DFT results

Calculations on beta-copper(I) tetraiodomercurate(II) [No. 121] (+3% uniaxial strain along [001], other dimensions held) with HSE06 hybrid DFT yield a computed min. direct gap of 1.905 eV, an E_strain of 2.179 meV/atom and a uniaxial stress (tension positive) of 0.672 GPa. Experimentally, Cu2HgI4 (I-42m) has a band gap of 1.96 eV (film, optical measurement).
Calculations on ordered Hf0.5Ti1.5SiC3 [No. 156] (+0.75% biaxial strain in the (0001) plane) with r2SCAN meta-GGA yield a computed min. direct gap of 1.182 eV.